Simulation summary

* orthorhombic Sc3GaO6 (Cmc21), neutral O vacancy (site 1 of 4), 40-atom cell: hybrid DFT (HSE06) theoretical max. energy gap near EF 3.459 eV, theoretical HOMO-LUMO gap 3.459 eV
* KICl2 (P63/mmc), Ba substituting for K, 1 in 8: DFT (r2SCAN) theoretical max. energy gap near EF 1.966 eV, theoretical HOMO-LUMO gap 0.000 eV
* monoclinic Ga2Al5N7 (C2/m), C substituting for N (next to 4 Al and 2 Ga), 1 in 21: DD-r2SCANH theoretical max. energy gap near EF 3.041 eV, theoretical HOMO-LUMO gap 1.328 eV, total spin moment ms of the cell 1 μ_B, largest local spin magnetic moment μ_spin 0.290 μ_B
* rhombohedral NaAg2BiBr6 (R3), Pt substituting for Na, 1 in 4: hybrid DFT (HSE06) theoretical max. energy gap near EF 0.638 eV, theoretical HOMO-LUMO gap 0.000 eV
* tetragonal Ti3GeO8 (P-4m2), neutral Ge vacancy, 48-atom cell: hybrid DFT (HSE06) (remark: doubtful) theoretical max. energy gap near EF 1.465 eV
* monoclinic HfTiSi2O8 (Cm): hybrid DFT (HSE06) theoretical max. energy gap near EF 4.310 eV, theoretical HOMO-LUMO gap 4.310 eV
* triclinic PbSnSTe (P-1), I substituting for Te (next to 4 Pb and 2 Sn), 1 in 8: hybrid DFT (HSE06) theoretical max. energy gap near EF 0.227 eV, theoretical HOMO-LUMO gap 0.000 eV
* monoclinic Pb4S2SeTe (C2), neutral Te antisite on the Pb site (next to 3 S, 1 Se and 2 Te), 32-atom cell: hybrid DFT (HSE06) theoretical max. energy gap near EF 0.710 eV, theoretical HOMO-LUMO gap 0.710 eV
* Ba4Bi2S (C2/m): GW (G0W0 from r2SCAN) theoretical max. energy gap near EF 0.808 eV, theoretical HOMO-LUMO gap 0.808 eV
* rock salt strontium monosulfide (Fm-3m): PBEsol+D3(BJ) theoretical max. energy gap near EF 2.351 eV, theoretical HOMO-LUMO gap 2.351 eV [experiment: band gap = 4.3 eV (face-centred cubic)]
* ordered Hf0.75Zr0.25S2, 2D sheet: mTASK theoretical max. energy gap near EF 2.251 eV, theoretical HOMO-LUMO gap 2.251 eV
* HfPt2S3Se3, N substituting for S (site 2 of 3) in a sheet, 1 in 9: hybrid DFT (HSE06) theoretical max. energy gap near EF 0.977 eV, theoretical HOMO-LUMO gap 0.977 eV, total spin moment ms of the cell 1 μ_B, largest local spin magnetic moment μ_spin 0.616 μ_B
* ε-indium(II) selenide, Sc substituting for In (site 1 of 2), 1 in 16: HISS theoretical max. energy gap near EF 1.462 eV, theoretical HOMO-LUMO gap 1.462 eV [experiment: undoped InSe (P-6m2): band gap = 1.31 eV (4 K, near-band-edge photoluminescence peak)]
* triclinic molybdenum(VI) nitride trichloride (P-1): mBEEF theoretical max. energy gap near EF 1.908 eV, theoretical HOMO-LUMO gap 1.908 eV
* rhombohedral CaGeTe2 (R-3m): AM05 theoretical max. energy gap near EF 1.605 eV, theoretical HOMO-LUMO gap 1.605 eV
* trigonal ordered Cd0.875Zn0.125Te (P3m1): DFT-PBEsol theoretical max. energy gap near EF 0.658 eV, theoretical HOMO-LUMO gap 0.658 eV
* rhombohedral CdZn3S3Te (R3m), neutral Zn self-interstitial, 32-atom cell: GW (G0W0 from r2SCAN) theoretical max. energy gap near EF 2.607 eV, theoretical HOMO-LUMO gap 2.607 eV
* triclinic Na2Ba2UO2S4 (P-1), Cd substituting for Na, 25% Cd: DFT-PBEsol theoretical max. energy gap near EF 1.454 eV, theoretical HOMO-LUMO gap 0.000 eV
* tetragonal CdHg2ZnTe4 (P-4m2), neutral Cd antisite on the Zn site, 32-atom cell: HISS+SOC theoretical max. energy gap near EF 0.766 eV, theoretical HOMO-LUMO gap 0.766 eV
* cubic Rb2LiLuCl6 (Fm-3m), O substituting for Cl, 1 in 24: DFT-PBEsol theoretical max. energy gap near EF 4.654 eV, theoretical HOMO-LUMO gap 0.337 eV
* rhombohedral LuBi3O6 (R-3), Y substituting for Lu (site 1 of 2), 1 in 4: hybrid DFT (HSE06) theoretical max. energy gap near EF 3.627 eV, theoretical HOMO-LUMO gap 3.627 eV
* monoclinic Rb2FeI4 (P21), neutral Rb vacancy (7-fold site), 28-atom cell: PBEsol0 (remark: doubtful) theoretical max. energy gap near EF 1.917 eV, theoretical HOMO-LUMO gap 1.917 eV
* HfSeTe, neutral Hf vacancy (next to 4 Se and 2 Te) in a sheet, 27-atom cell: hybrid DFT (HSE06) theoretical max. energy gap near EF 1.247 eV, theoretical HOMO-LUMO gap 1.247 eV
* 2H-zinc monosulfide: hybrid DFT (HSE06) theoretical max. energy gap near EF 3.444 eV, theoretical HOMO-LUMO gap 3.444 eV [experiment: band gap = 3.91 eV (2H, 2 K, gap at Gamma)]
* LaY5N6 (C2/m), Sc substituting for Y (site 2 of 3), 1 in 20: vdW-DF2 theoretical max. energy gap near EF 0.412 eV, theoretical HOMO-LUMO gap 0.412 eV
* orthorhombic Cd3Zn2S4Te (Imm2), neutral Zn antisite on the Cd site (site 1 of 3), 30-atom cell: PBEsol+U theoretical max. energy gap near EF 0.422 eV, theoretical HOMO-LUMO gap 0.422 eV
* Cs2PSe5 (P-1), As substituting for P, 1 in 4: DFT-PBEsol theoretical max. energy gap near EF 1.139 eV, theoretical HOMO-LUMO gap 1.139 eV
* trigonal WMoS3Se (P-3m1), As substituting for Se, 1 in 6: HSE06+D3(BJ) (remark: doubtful) theoretical max. energy gap near EF 1.064 eV, total spin moment ms of the cell 0.500 μ_B, largest local spin magnetic moment μ_spin 0.154 μ_B
* tetragonal Ag3Ga2AlSe6 (I-4), Tl substituting for Ga (site 2 of 3), 1 in 4: HSE12s theoretical max. energy gap near EF 1.473 eV, theoretical HOMO-LUMO gap 1.473 eV
* Rb2PdO2 (Cmc21): evGW@r2SCAN theoretical max. energy gap near EF 3.802 eV, theoretical HOMO-LUMO gap 3.802 eV
* triclinic Cu3Nb2O8 (P-1), Ta substituting for Cu (site 1 of 2), 1 in 6: hybrid DFT (HSE06) (remark: not the ground state; doubtful) theoretical max. energy gap near EF 0.669 eV [experiment: Cu3Nb2O8 (P-1): band gap = 2.5 eV (film, 145 nm, 295 K, UV-vis absorption edge)]
* monoclinic Ag2ZnSiO4 (Pc), Na substituting for Ag (site 2 of 2), 1 in 8: N12 theoretical max. energy gap near EF 1.137 eV, theoretical HOMO-LUMO gap 1.137 eV